* BaMgTi2O6 (space group Pmm2): PBE ρ 4.117 g cm⁻³, mean distance to the closest neighbouring atom 1.965 Å, a 3.864 Å, b lattice parameter 7.684 Å, c 4.800 Å, average distance from the Mg site to its 4 nearest neighbors 2.003 Å
* Al4P2AsSb (space group Cm): PBEsol ρ 3.305 g cm⁻³, mean distance to the closest neighbouring atom 2.417 Å, a 13.35 Å, b lattice parameter 4.023 Å, c 6.963 Å, lattice parameter β (conventional cell) 100.0 deg
* MnP-type MoAs (space group Pnma): PBE ρ 8.617 g cm⁻³, mean distance to the closest neighbouring atom 2.551 Å, a 6.052 Å, b lattice parameter 3.383 Å, c 6.433 Å, average distance from the Mo site to its 6 nearest neighbors 2.610 Å
* Cd6STe5 (space group Cm): PBE ρ 5.405 g cm⁻³, mean distance to the closest neighbouring atom 2.766 Å, a 17.03 Å, b lattice parameter 4.598 Å, c 10.96 Å, lattice parameter β (conventional cell) 105.6 deg
* HfTi3O8 (space group Immm): PBE ρ 5.568 g cm⁻³, mean distance to the closest neighbouring atom 1.971 Å, a 6.629 Å, b lattice parameter 6.669 Å, c 12.14 Å
* L10-ordered MnIr: PBE ρ 15.48 g cm⁻³, mean distance to the closest neighbouring atom 2.632 Å, a 2.710 Å, c 3.608 Å, average distance from the Ir site to its 12 nearest neighbors 2.658 Å; vs observed: a = 2.726, c = 3.643 Å (diffraction)
* Ba3AlPO7 (space group P6_3mc): r2SCAN ρ 4.566 g cm⁻³, mean distance to the closest neighbouring atom 1.851 Å, a 5.846 Å, c 14.30 Å, average distance from the Al site to its 3 nearest neighbors 1.689 Å
* tetragonal zirconium dihydride: PBE ρ 5.615 g cm⁻³, mean distance to the closest neighbouring atom 2.083 Å, a 3.534 Å, c 4.415 Å, average distance from the Zr site to its 8 nearest neighbors 2.083 Å; vs observed: density 5.6 g/cm³ (298 K), a = 3.52, c = 4.45 Å (tetragonal)
* In2GaNAs2 (space group Imm2): PBE ρ 5.720 g cm⁻³, mean distance to the closest neighbouring atom 2.289 Å, a 3.921 Å, b lattice parameter 12.23 Å, c 5.609 Å, average distance from the N site to its 4 nearest neighbors 2.191 Å
* Zn5S3Se2 (space group R3m): PBE ρ 4.483 g cm⁻³, mean distance to the closest neighbouring atom 2.380 Å, a 3.932 Å, c 48.21 Å, average distance from the Zn site to its 4 nearest neighbors 2.410 Å
* HfTiVN3 (space group P-3m1), P-3m1 ordering, 0% unlike pairs: r2SCAN ρ 8.893 g cm⁻³, mean distance to the closest neighbouring atom 2.133 Å, a 3.059 Å, c 14.72 Å
* Ru4Ge3C (space group R3): PBE ρ 9.470 g cm⁻³, mean distance to the closest neighbouring atom 2.191 Å, a 7.068 Å, c 7.710 Å, average distance from the C site to its 4 nearest neighbors 2.060 Å
* barium oxide (space group P4/nmm): rev-vdW-DF2 ρ 6.349 g cm⁻³, mean distance to the closest neighbouring atom 2.579 Å, a 4.653 Å, c 3.705 Å, average distance from the Ba site to its 4 nearest neighbors 2.579 Å; vs observed: BaO (cubic, Fm-3m): density 5.992 g/cm³ (single crystal, 298 K)
* Pd4Al3Si (space group R3): PBE ρ 7.616 g cm⁻³, mean distance to the closest neighbouring atom 2.545 Å, a 6.950 Å, c 8.361 Å, average distance from the Al site to its 13 nearest neighbors 2.805 Å
* In2AlSb3 (space group C222): r2SCAN ρ 5.187 g cm⁻³, mean distance to the closest neighbouring atom 2.739 Å, a 6.427 Å, b lattice parameter 19.27 Å, c 6.431 Å
* SrFeOTe (space group Cmcm): PBEsol ρ 5.506 g cm⁻³, mean distance to the closest neighbouring atom 2.244 Å, a 4.472 Å, b lattice parameter 19.13 Å, c 4.048 Å, average distance from the Fe site to its 3 nearest neighbors 1.979 Å
* B2NP (space group R3m): PBEsol ρ 3.177 g cm⁻³, mean distance to the closest neighbouring atom 1.683 Å, a 2.892 Å, c 14.42 Å, first-shell ⟨d⟩ at the B site 1.698 Å
* Ba4Bi2PN (space group Amm2): r2SCAN ρ 5.859 g cm⁻³, mean distance to the closest neighbouring atom 3.005 Å, a 5.903 Å, b lattice parameter 4.236 Å, c 22.95 Å, first-shell ⟨d⟩ at the Ba site 2.983 Å
* Zr2WAlN4 (space group Cm): r2SCAN ρ 8.400 g cm⁻³, mean distance to the closest neighbouring atom 2.085 Å, a 11.84 Å, b lattice parameter 2.998 Å, c 5.312 Å, lattice parameter β (conventional cell) 109.5 deg
* NiAs-type magnesium telluride (space group P6_3/mmc): PBE ρ 4.729 g cm⁻³, mean distance to the closest neighbouring atom 2.988 Å, a 4.234 Å, c 6.872 Å, minimum distance from Mg to any other atom 2.988 Å; vs observed: MgTe (wurtzite, P63mc): density 3.85 g/cm³
* NaAsSeTe (space group R3m): PBEsol ρ 5.008 g cm⁻³, mean distance to the closest neighbouring atom 2.818 Å, a 4.018 Å, c 21.67 Å, average distance from the As site to its 6 nearest neighbors 2.791 Å
* chalcopyrite copper gallium sulfide (space group I-42d): PBE ρ 4.283 g cm⁻³, mean distance to the closest neighbouring atom 2.313 Å, a 5.366 Å, c 10.63 Å, average distance from the S site to its 4 nearest neighbors 2.316 Å; vs observed: density 4.35 g/cm³ (chalcopyrite), a = 5.36, c = 10.49 Å (chalcopyrite, 298 K)
* PtCoB2 (space group Pmn21): PBE ρ 11.88 g cm⁻³, mean distance to the closest neighbouring atom 1.964 Å, a 3.021 Å, b lattice parameter 6.630 Å, c 3.848 Å, average distance from the Pt site to its 7 nearest neighbors 2.465 Å
* CdHgAsBr (space group R3m): PBE ρ 5.856 g cm⁻³, mean distance to the closest neighbouring atom 2.686 Å, a 4.562 Å, c 22.08 Å, average distance from the Br site to its 4 nearest neighbors 3.033 Å